DFT results

compound  symmetry  system  functional  remark  result  lab value
In2GaNSb2  P3m1  -  GGA-PBE  -  density of states within about 0.2 eV of the Fermi level 0.212 states/eV per atom; shear modulus (Hill average) 19.93 GPa; Young's modulus (Hill average) 52.49 GPa; elastic constant C11 71.30 GPa; elastic constant C12 33.97 GPa; elastic constant C13 31.78 GPa  -
ZrTaNbN3  Imm2  +1% uniaxial strain along [100], other dimensions held  GGA-PBE  -  density of states within about 0.2 eV of the Fermi level 0.386 states/eV per atom; energy relative to the unstrained cell 1.538 meV/atom; uniaxial stress, positive in tension 4.693 GPa  -
LiMg  P4/mmm, #123  constrained to the LiBi lattice  GGA-PBE  -  density of states within about 0.2 eV of the Fermi level 0.444 states/eV per atom; Drude plasma energy (mean over directions) 6.729 eV; Drude plasma energy (in the basal plane) 6.843 eV; Drude plasma energy (along c) 6.494 eV; resistivity times mean free path, ρλ (mean over directions) 10.81 10⁻¹⁶ Ω m²; resistivity times mean free path, ρλ (in the basal plane) 10.47 10⁻¹⁶ Ω m²  -
InPbSe  R-3m, #166  constrained to the InPbTe lattice  rev-vdW-DF2  -  density of states within about 0.2 eV of the Fermi level 0.276 states/eV per atom  -
ordered CdSe0.5Te0.5  R-3m, #166  -  GGA-PBEsol  -  density of states within about 0.2 eV of the Fermi level 0.324 states/eV per atom; mean Fermi velocity 4.608 10⁵ m/s  -
CoPd  R-3m  -  GGA-PBEsol  -  density of states within about 0.2 eV of the Fermi level 1.153 states/eV per atom; mean Fermi velocity 3.394 10⁵ m/s; spin polarisation near the Fermi level -74.58 %; largest spin moment on one atom 1.939 μB  CoPd (alloy, Fm-3m): ordered moment 2 μB (for Co, neutron diffuse scattering)
FeIr3  Pm-3m, #221  -  GGA-PBE  not the ground state  density of states within about 0.2 eV of the Fermi level 1.226 states/eV per atom; spin polarisation near the Fermi level 33.47 %; shear modulus (Hill average) 161.9 GPa; Young's modulus (Hill average) 407.3 GPa; elastic constant C11 441.2 GPa; elastic constant C12 200.3 GPa  -
HfTa2C2Si  P-3m1  at 2.5 GPa  GGA-PBE  -  density of states within about 0.2 eV of the Fermi level 0.585 states/eV per atom  -